Calculated properties

HfNbNi (Ima2) | r2SCAN | mean atomic volume 17 A^3/atom
RhAs2 (P21/c) | PET-OMAD-S (machine-learned potential) | mean atomic volume 17 A^3/atom
corundum-type Mn2O3 (R-3c) | PET-OMat-S (machine-learned potential) | mean atomic volume 11 A^3/atom; vs experimental value: Mn2O3 (Ia-3): volume 10.43 Å³/atom (diffraction)
BeO (I4/m), under biaxial strain of +4.5% in the (001) plane | PBEsol | mean atomic volume 9 A^3/atom; vs experimental value: unstrained BeO (P63mc): volume 6.90 Å³/atom (diffraction)
LuTaO4 (P2/c) | PBEsol | mean atomic volume 12 A^3/atom; vs experimental value: volume 11.92 Å³/atom (diffraction)
Be4SeO3 (P-43m) | LDA | mean atomic volume 9 A^3/atom
TiAuGa (F-43m) | PET-OMat-S (machine-learned potential) | mean atomic volume 19 A^3/atom
La2Fe2Al2C (C2/m) | PET-OMat-S (machine-learned potential) | mean atomic volume 19 A^3/atom
NiIn2 (I4/mcm) | PBEsol | mean atomic volume 18 A^3/atom
TaNi2Si2 (I4/mmm) | PBEsol | mean atomic volume 13 A^3/atom
Cu3O (P-31m) | PBEsol | mean atomic volume 11 A^3/atom
PtSe2 (R-3m), pressurized to 0.5 GPa | rVV10 | mean atomic volume 23 A^3/atom; vs experimental value: PtSe2 (P-3m1) at ambient pressure: volume 20.18 Å³/atom (diffraction)